Computed values

Crystal	Space group	System	Functional	Remark	Result	expt.
Ga₄Se₃Te₃	No. 5	-	GGA-PBEsol	-	calculated lowest direct bandgap 0.520 eV	-
diantimony tritelluride	-	sheet	GGA-PBE	-	lowest zone-centre optic mode frequency (negative when imaginary) 44.39 cm⁻¹	-
Li2HfWO6	R3	-4.5% uniaxial strain along [0001], other dimensions held	GGA-PBE	doubtful	effective mass of electrons 1.34 m_0	-
RbNa2NiO3	Pmmn	-	PBE+U	-	mean atomic volume 17 Å³/atom	-
InGaPAs	P-4m2	-0.75% biaxial strain in the (001) plane	LDA	-	calculated band gap 0.3 eV	-
AlGa₄InN₆	No. 156	-	SevenNet-l3i5 (machine-learned potential)	-	heat of formation -0.5 eV atom⁻¹	-
MgHg2S2Se	P3m1	-	GGA-PBE	doubtful	heat of formation -0.5 eV atom⁻¹	-
CuO	P63/mmc	at 2.5 GPa	GGA-PBEsol	-	mean atomic volume 12 Å³/atom	CuO (C2/c) at ambient pressure: volume 10.13 Å³/atom (diffraction)
MoWS₄	No. 187	-	HSE06@PBE	-	calculated band gap 1.3 eV	MoWS4 (alloy, P63/mmc): band gap 1.4 eV (photoluminescence at ambient conditions)
LiInTe2	P-4m2	-	GGA-PBE	-	heat of formation -0.6 eV atom⁻¹	-
TiOSe	No. 216	-	rSCAN	-	calculated lowest direct bandgap 0.798 eV	-
NbW₂HfO₈	No. 10	-	GGA-PBEsol	-	average distance from the Nb site to its 6 nearest neighbors 2.077 Å	-
Cs₂Ge₂Br₃I₃	No. 47	same cell size and shape as Cs₂Sn₂Br₃I₃	GGA-PBE	-	average nearest-neighbour interatomic distance 3.245 Å; average distance from the Ge site to its 6 nearest neighbors 3.058 Å	-
L12 AuPd3	Pm-3m	-	GGA-PBE	-	mean atomic volume 16 Å³/atom	-
Sc5NiN6	P-3m1	-	LDA	doubtful	density of states within about 0.4 eV of the Fermi energy 0.284 states/eV per atom; spin polarization near the Fermi level 57.50 %	-
Ga₃AlO₆	No. 8	+2% (010) biaxial strain, out-of-plane dimension fixed	PBE+D3(BJ)	-	effective mass of electrons 0.26 m_0	-